Calculations on RbKPdC2 (space group P3m1) with DFT (PBEsol) yield a cell volume per atom of 25 Å³ per atom.

With SevenNet-l3i5 (machine-learned potential), we obtain for SnPtSr (space group #129) a lowest optical phonon frequency at Γ (imaginary shown as negative) of -34.32 cm^-1.

Calculations on TiAl3-type Pd3In (space group I4/mmm) (+2.25% uniaxial strain along [110]) with PET-OMat-S (machine-learned potential) yield a lowest optical phonon frequency at Γ (imaginary shown as negative) of 121.8 cm^-1.

With HISS+SOC, we obtain for ZnAuAgSiSe₄ (space group #82) a cell volume per atom of 24 Å³ per atom.

With PET-OMAD-S+D3(BJ) (machine-learned potential), we obtain for AgBaSeF (space group #129) (remark: without LO-TO splitting) a top zone-centre optical mode of 268 cm^-1.

With HSE06 hybrid DFT, we obtain for hcp Ag (space group #194) (under +4.5% shear between [0001] and [112̄0]) a lowest optical phonon frequency at Γ (imaginary shown as negative) of 66.41 cm^-1.

With PET-OMAD-S (machine-learned potential), we obtain for In₃AuCu₂Pd₃Hf₃ (space group #44) a K0 of 139 GPa.

With DFT (PBEsol), we obtain for ZnCu₂I₄ (space group #111) a second-order elastic constant C33 of 37.98 GPa, a second-order elastic constant C44 of 20.25 GPa, a Hill-averaged Poisson ratio of 0.289, a longitudinal acoustic velocity (polycrystalline average) of 2.875 km s⁻¹, an aggregate shear-wave velocity VS of 1.567 km s⁻¹ and a Debye temperature ΘD from the average sound velocity of 168.0 K.

Calculations on Cu₄IrTa (space group #216) with TM yield a ΔHf of -0.2 eV/atom.

Calculations on CdSiBi2 (space group I-42d) (+2% uniaxial strain along [100], other dimensions held) with HSE06 hybrid DFT yield a calculated band gap of 0.0 eV.

With DFT (PBEsol), we obtain for D022 Ni₃Mo (space group #139) a second-order elastic constant C13 of 204.8 GPa, a second-order elastic constant C33 of 363.4 GPa, a second-order elastic constant C44 of 152.4 GPa, a free-carrier plasma energy averaged over all directions of 4.485 eV, a basal-plane Drude plasma energy ħω_p of 5.202 eV and an orientationally averaged ρλ figure of merit of 8.630 10⁻¹⁶ Ω m².

In the lab, CoRh2Sb (I4/mmm) shows an ordered moment of 1.95 μB (single crystal, for Co, 25 K, XMCD sum rules). With TASK, we obtain for CoRh₂Sb (space group #139) an electronic density of states near the Fermi level (within about 0.2 eV) of 0.383 states/eV per atom, an average Fermi velocity of 5.370 10⁵ m/s, a spin polarisation in the vicinity of the Fermi level of -22.52 % and a max. atomic spin moment ms of 2.043 μB.

Calculations on Sn₂Al₂Se₃S (space group #42) (uniaxial strain ε = -4.5% along [010]) with PET-OMat-S (machine-learned potential) yield a lowest optical phonon frequency at Γ (imaginary shown as negative) of 49.18 cm^-1.

Calculations on FeSbO₄ (space group #65) with HSE06 hybrid DFT yield a calculated band gap of 2.4 eV.

With HSE06 hybrid DFT, we obtain for RuAl5 (space group I4/mcm) (on the lattice of CoAl5) a calculated band gap of 0.0 eV.

With PET-MAD-S 1.6 (machine-learned potential), we obtain for PtNb₂ (space group #140) (-0.8% (001) biaxial strain) a strain energy of 2.407 meV per atom and an average in-plane normal stress (+ tensile, − compressive) of -2.668 GPa.